Q: What does vdW-DF-cx give for H4NF (P63mc) (+2.25% shear strain between [1-100] and [0001])?
A: The computed E_gap is 6.36 eV.

Experimentally, unstrained ScTe (P63/mmc) has a volume of 24.71 Å³/atom (293 K, diffraction).
Task: estimate the DFT-PBEsol result for ScTe (P63/mmc) (+3% uniaxial strain along [0001]).
Answer: average volume per atom 24.5 A^3/atom

Q: What does DFT (r2SCAN) give for SnPS3 (Pc)?
A: The electron band mass is 0.72 m_e.

Task: estimate the PET-MAD-S 1.6 (machine-learned potential) result for orthorhombic GeScInTe4 (F222).
Answer: average volume per atom 30.3 A^3/atom

Q: What does GW (G0W0@PBEsol) give for orthorhombic InAl2P3 (Imm2)?
A: The computed E_gap is 2.20 eV.

Experiment gives unstrained TiO2 (anatase, I41/amd) a hole mass of 0.8 m_e (298 K).
Task: estimate the DFT-PBEsol result for TiO2 (Fd-3m) (-2.25% biaxial strain in the (110) plane) (remark: doubtful).
Answer: hole effective mass mh* harmonically averaged over directions 1.272 m_e

When unstrained SiO2 (P42/mnm) is measured, the highest zone-centre phonon is 966.2 cm⁻¹ (Raman).
Task: estimate the Tersoff (force field) result for hexagonal SiO2 (P6_322) ((0001) biaxial strain, ε∥ = +2.4%, ε⊥ = 0) (remark: without LO-TO splitting).
Answer: maximum zone-center phonon frequency (no LO-TO splitting) 1194 cm-1

Q: What does HSE06@PBE give for rhombohedral ordered LiTa0.5Nb0.5S3 (R3) ((0001) in-plane biaxial strain of +1%)?
A: The computed minimum direct band gap is 1.861 eV.

Q: What does MACE-MPA-0 (machine-learned potential) give for monoclinic MgCuO2 (Cm)?
A: The average volume per atom is 12.0 A^3/atom.

Task: estimate the DFT-PBE result for tetragonal HoNi4In2Ge4 (I-42m).
Answer: average volume per atom 17.1 A^3/atom

Task: estimate the DFT (LDA) result for rhombohedral RuFe3C4 (R3) (remark: doubtful: the gap is so narrow that the bands may be inverted).
Answer: hole effective mass mh* harmonically averaged over directions 1.500 m_e

Q: What does DFT-PBEsol give for orthorhombic NiCuAl2 (Imm2)?
A: The lattice constant a is 2.748 angstrom, the b-axis lattice constant is 7.772 angstrom, the lattice constant c is 4.736 angstrom, the crystallographic density Dx is 5.787 g/cm³, the mean distance to the closest neighbouring atom is 2.479 angstrom and the minimum distance from Ni to its nearest neighbors is 2.474 angstrom.

Task: estimate the DFT-PBEsol result for CoF2 (P42/mnm) (-4.5% biaxial strain in the (001) plane, other dimensions held).
Answer: mean distance to the closest neighbouring atom 1.916 angstrom, minimum distance from F to its nearest neighbors 1.916 angstrom and longest center-to-vertex distance in the F coordination polyhedron 2.002 angstrom

Q: What does SCAN give for hexagonal LaCd2 (P6/mmm)?
A: The computed E_gap is 0.00 eV.

Task: estimate the DFT-PBEsol result for rhombohedral Li5NCl2 (R-3m) (remark: without LO-TO splitting).
Answer: maximum zone-center phonon frequency (no LO-TO splitting) 658 cm-1

Task: estimate the PET-MAD-S 1.6 (machine-learned potential) result for HfZrGeSiO8 (I-4) (-2.4% uniaxial strain along [001]).
Answer: average volume per atom 10.0 A^3/atom